| formula | symmetry | method | bulk modulus K calculated within the RPA [GPa] | experiment |
|---|---|---|---|---|
| Sr2Pt2Ge | C2/c | the RPA on the bulk modulus (on r2SCAN's orbitals) | 76.6 | - |
| V5P2N | Pbam | the RPA on the bulk modulus (on r2SCAN's orbitals) | 208 | - |
| CdZnSi2As4 | I-4 | the RPA on the bulk modulus (on r2SCAN's orbitals) | 74.1 | - |
| ordered Mg0.5Zn0.5S | P-4m2 | the RPA on the bulk modulus (on r2SCAN's orbitals) | 69.2 | - |
| Sc3CuO | Cmcm | the RPA on the bulk modulus (on r2SCAN's orbitals) | 107.8 | - |
| Ca3WO6 | P21/c | the RPA on the bulk modulus (on r2SCAN's orbitals) | 132 | - |
| K2Ag2HfTe4 | C222 | the RPA on the bulk modulus (on r2SCAN's orbitals) | 22.1 | - |
| SrNiSi3 | I4mm | the RPA on the bulk modulus (on r2SCAN's orbitals) | 94 | - |
| L10 CuAu | - | the RPA on the bulk modulus (on r2SCAN's orbitals) | 158.2 | CuAu (alloy, Fm-3m): bulk modulus = 163 GPa ((C11+2C12)/3 from measured elastic constants) |
| HfTa2B6 | P6/mmm | the RPA on the bulk modulus (on r2SCAN's orbitals) | 298 | - |
| NaCl-type silicon monotelluride | - | the RPA on the bulk modulus (on r2SCAN's orbitals) | 54.2 | - |
| LaNb2Os2 | I4/mmm | the RPA on the bulk modulus (on r2SCAN's orbitals) | 169 | - |
| Y3Ni4As4 | Immm | the RPA on the bulk modulus (on r2SCAN's orbitals) | 133.3 | - |
| La4Ag2O | I4/mmm | the RPA on the bulk modulus (on r2SCAN's orbitals) | 66.9 | - |